Calculated properties

Compound & Symmetry & System & Theory & Remark & Result & experiment \\
\hline
ordered W$_{0.25}$Mo$_{0.75}$S$_2$ & Pmm2 & - & PBE & - & directional harmonic mean hole mass ⟨1/m$_h$*⟩⁻¹ 0.701 m0 & - \\
HfWSiPd & Pmmm & at 2.5 GPa & PBE & - & longest W–neighbour distance in the first coordination sphere 3.031 angstrom; ΔV/V$_0$ -1.310 % & - \\
ordered ZnSn$_{0.5}$Si$_{0.5}$N$_2$ & Pc & - & MACE-MPA-0 (machine-learned potential) & - & average volume per atom 12.3 Å3/atom & - \\
ordered MgZr$_{0.5}$Ti$_{0.5}$O$_3$ & P4/mmm & - & r²SCAN+rVV10 & - & modulus of rigidity (Hill average) 82.76 GPa; Hill Young's modulus E$_H$ 216.1 GPa; C$_{11}$ 292.9 GPa; C$_{12}$ 172.7 GPa; C$_{13}$ 94.20 GPa & - \\
WPI & P$\bar{6}$m2 & - & LDA & - & average DOS within approximately ±0.2 eV of the Fermi level 0.558 states/eV per atom & - \\
SnSb (tin antimonide) & Pmna & under biaxial strain of -2% in the (001) plane & PBE & - & calculated energy gap 0.00 eV & unstrained SnSb (phase not stated): band gap 0 eV (a metal, no gap) \\
PbZnSiS4 & R3m & at 6 GPa & PBE+D3(BJ) & - & average volume per atom 19.4 Å3/atom & - \\
TiCo & Pm$\bar{3}$m & - & SCAN & doubtful & average DOS within approximately ±0.2 eV of the Fermi level 1.386 states/eV per atom; average Fermi velocity 3.087 10⁵ m/s & - \\
TaSbO$_5$ & P2/m & - & PBE & - & CBM effective mass 0.30 m0 & - \\
CaMgAsI & Pmm2 & - & r2SCAN & - & heat of formation -1.09 eV atom⁻¹ & - \\
AuIn & P4/mmm & uniaxially strained by +1% along [001] & PBE & - & a-axis lattice constant 3.771 angstrom; c lattice constant 3.009 angstrom; crystal density 12.10 g/cm3; average distance from each atom to its closest neighbor 3.009 angstrom; shortest In–neighbor distance in the first coordination shell 3.009 angstrom; longest In–neighbour distance in the first coordination sphere 3.061 angstrom & - \\
HfNb5C3N3 & Cm & - & r2SCAN & - & heat of formation -1.07 eV atom⁻¹ & - \\
In$_5$AlAs$_6$ & P3m1 & under biaxial strain of -0.75% in the (0001) plane & LDA & - & average volume per atom 26.4 Å3/atom & - \\
fluorite-type cobalt disilicide & - & 6 GPa & r2SCAN & - & average DOS within approximately ±0.2 eV of the Fermi level 0.310 states/eV per atom; average Fermi velocity 8.081 10⁵ m/s; T$_m$ 1983 K & CoSi2 (CaF2 type, Fm-3m) at ambient pressure: melting point 1327 °C \\
Hg3Se2Te & P63mc & - & Stillinger-Weber (force field) & - & bulk modulus B 47 GPa & - \\
In$_3$B$_5$N$_8$ & Pmm2 & - & PBEsol & - & calculated lowest direct band-gap energy E$_{dir}$ 0.312 eV & - \\
CoBr$_2$ (cobalt(II) bromide) & - & sheet, +3% in-plane biaxial strain & PBE & - & calculated energy gap 0.29 eV & - \\
Li2VNbS6 & R3 & - & SevenNet-l3i5 (machine-learned potential) & - & softest optical mode frequency at q = 0 (negative if unstable) 79.29 1/cm & - \\
ZrTaSiGe & Pmm2 & under biaxial strain of -0.5% in the (010) plane & PBE & - & average DOS within approximately ±0.2 eV of the Fermi level 0.416 states/eV per atom & - \\
Sr$_2$MnFeO$_6$ & P4/mmm & - & HSEsol & - & maximum atom-resolved spin moment 3.551 Bohr magnetons & - \\
CoCl$_2$ (cobalt chloride) & - & sheet, +1.5% uniaxial strain along the shortest lattice vector & r2SCAN & - & E$_{vac}$ − E$_{CBM}$ 5.41 eV & - \\
orthorhombic tridymite (SiO2) & C2221 & +1.5% biaxial strain in the (001) plane, other dimensions held & HSE06@PBE & - & calculated lowest direct band-gap energy E$_{dir}$ 7.362 eV & unstrained SiO2 (P42/mnm): optical gap 8.75 eV (single crystal, 290 K, optical absorption threshold) \\
rutile niobium dioxide & P4$_2$/mnm & - & SevenNet-0 (machine-learned potential) & - & modulus of rigidity (Hill average) 68.50 GPa; Hill Young's modulus E$_H$ 186.3 GPa; C$_{11}$ 294.9 GPa; C$_{12}$ 246.2 GPa; C$_{13}$ 162.4 GPa; C$_{33}$ 281.9 GPa & NbO2 (tetragonal, I41/a): shear modulus 97.7 GPa (298 K, Hill average from single-crystal constants, ultrasonic pulse) \\
Ta$_4$GeC$_3$ & P$\bar{4}$3m & - & PBEsol & doubtful: it includes the strain energy of another functional's geometry & heat of formation 0.14 eV atom⁻¹ & - \\
Si$_2$CGe & P3m1 & uniaxially strained by -0.75% along [0001] & GFN1-xTB (tight binding) & - & average volume per atom 16.5 Å3/atom & - \\
ordered Mg$_{0.75}$Zn$_{0.25}$O & Pmmm & applied [001]–[100] shear of +3.38% & PBE+D3(BJ) & - & calculated lowest direct band-gap energy E$_{dir}$ 3.326 eV & - \\
Bi$_2$Se$_2$Te & - & sheet, -0.75% in-plane biaxial strain & PBE+D3(BJ) & - & strain energy 0.891 meV/atom; average in-plane stress σ$_{2D}$ (+ tensile, − compressive) -0.628 N/m & - \\
PbBr$_2$ (lead bromide) & - & sheet & PET-OMat-S (machine-learned potential) & - & average two-dimensional elastic modulus E$_{2D}$ 14.28 N/m & - \\
wurtzite cadmium sulfide & P6$_3$mc & +3% [11$\bar{2}$0] uniaxial strain, lateral dimensions fixed & Stillinger-Weber (force field) & - & strain energy 7.928 meV/atom; σ (uniaxial, tension positive) 3.348 GPa & - \\
ordered Hf$_{0.5}$Zr$_{0.5}$O$_2$ & Pc & 8 GPa & PBEsol & - & directional harmonic mean hole mass ⟨1/m$_h$*⟩⁻¹ 1.524 m0 & - \\
WVGe$_2$Si$_2$ & P4mm & - & r2SCAN & - & heat of formation -0.14 eV atom⁻¹ & - \\
zinc-blende germanium carbide & - & under biaxial strain of -1% in the (001) plane & MACE-MPA-0 (machine-learned potential) & - & strain energy 2.268 meV/atom; average in-plane stress (σ$_{xx}$ + σ$_{yy}$)/2 (tensile > 0) -2.949 GPa & - \\